Calculated properties

In$_3$AlP$_2$Sb$_2$ (space group Amm2) by HSE06 hybrid DFT => calculated band gap 0.7 eV
Zn$_7$S$_2$Te$_5$ (space group R3m) by GW (G₀W₀@PBE) => calculated band gap 1.3 eV
CuAgCdGeSe$_2$Te$_2$ (space group P1), -1% [010] uniaxial strain by DFT-LDA (remark: doubtful: the gap is so narrow that the bands may be crossed or inverted) => calculated band gap 0.0 eV
In$_2$Al$_3$BN$_6$ (space group R3) by HSE12s => calculated band gap 2.9 eV
rock-salt BaS by GW (G₀W₀@HSE06) => calculated band gap 3.9 eV [experiment: band gap = 3.81 eV (NaCl type, single crystal, 2 K, indirect, X conduction band to Γ valence band)]
LiCN (space group Pnma), [001], [010] shear strain component = +3.6% by r2SCAN0 => calculated band gap 8.4 eV
Pt$_5$Al (space group P4/mmm) by HSE06 hybrid DFT => calculated band gap 0.0 eV
Mg$_2$GaAl$_3$O$_8$ (space group R3m), +2.4% biaxial (10-10) strain at constant perpendicular cell length by DD-RSH-CAM => calculated band gap 6.8 eV
Co3CuIn2 (space group P3m1) by HSE06 hybrid DFT => calculated band gap 0.0 eV
NiPtAg$_4$Cu$_{10}$ (space group Pm), under uniaxial strain of +3% in the [001] direction, other dimensions fixed by HSE06 hybrid DFT => calculated band gap 0.0 eV
ZrTiO4 (space group C2/m) by PBE0 => calculated band gap 5.1 eV [experiment: ZrTiO4 (alloy, Pbcn): band gap = 3.65 eV (diffuse reflectance at room temperature)]
Hf2S (space group P63/mmc), +1.5% shear strain between [0001] and [11-20] by r2SCAN meta-GGA => calculated band gap 0.0 eV
La$_2$NP (space group P4/nmm) by HSE06 hybrid DFT => calculated band gap 0.4 eV
low quartz (SiO$_2$), [11-20], [0001] shear strain component = +3.6% by HSE06 hybrid DFT => calculated band gap 7.6 eV [experiment: SiO2 (P3221): optical gap = 8.5 eV (the onset of absorption, not the exciton's peak, at 80 K, by optical absorption, on a single crystal)]
MgAg2GeTe4 (space group C2) by GW (G₀W₀@r2SCAN) => calculated band gap 1.2 eV
BaYSe$_2$F (space group P4/mmm) by mBEEF => calculated band gap 2.3 eV
Fr$_9$SbP$_2$ (space group Immm) by HSE06 hybrid DFT => calculated band gap 0.5 eV
Ga$_5$AlN$_3$As$_3$ (space group P3m1), lattice parameters set to In$_5$AlN$_3$As$_3$ values by HSE06 hybrid DFT => calculated band gap 0.0 eV
LuGa$_2$Al$_2$ (space group I4/mmm), under biaxial strain of -1% in the (001) plane by HSE06 hybrid DFT => calculated band gap 0.0 eV
CsNa$_2$VO$_4$ (space group I-42m) by r2SCAN meta-GGA => calculated band gap 4.0 eV
Li2TlCl5 (space group I4mm) by HSE06 hybrid DFT => calculated band gap 3.4 eV
KLaZr$_2$O$_6$ (space group P4/mmm) by HSE06 hybrid DFT => calculated band gap 4.6 eV
Ru3PtNiAl5 (space group P4mm), +1.5% shear strain between [001] and [100] by r2SCAN+SOC => calculated band gap 0.0 eV
Ta$_2$Sn$_3$Te$_{10}$ (space group P-3m1), under biaxial strain of +1% in the (0001) plane by HSE06+D3(BJ) => calculated band gap 0.0 eV